Simulation summary

HgI [I4/mmm], -1% biaxial strain in the (001) plane
functional: DD-r²SCANH
calculated smallest direct gap: 2.829 eV

KTlInTiCl6 [R3], +2% biaxial strain in the (11-20) plane, other dimensions held
functional: DFT-HSE06
mean distance to the nearest neighbour: 2.672 Å
shortest distance from K to its first shell of neighbours: 3.240 Å
longest distance from K to its first shell of neighbours: 3.306 Å

ZrS [#186]
functional: DFT-HSE06
volume: 21.4 Å³/atom
measured: ZrS (P4/nmm): volume = 19.88 Å³/atom (diffraction)

Rb2SiH6 [#225], (111) in-plane biaxial strain of -3%, no out-of-plane cell relaxation
functional: DFT-HSE06
remark: doubtful: two programs disagree under PBEsol
hole mass (harmonic mean over directions): 1.333 m_e

PdCu2Al3 [#123], -0.8% biaxial strain parallel to (001)
functional: MACE-MPA-0 (machine-learned potential)
volume: 13.5 Å³/atom

RhPdNi2Sn2 [P4mm]
functional: BEEF-vdW
energy of formation: -0.28 eV/atom

SnHg2Zn3Se6 [#5]
functional: DFT-HSE06
calculated band gap: 0.00 eV

GaSbO4 [#12], +2.25% [010]/[001] shear strain
functional: DFT-HSE06
calculated band gap: 3.21 eV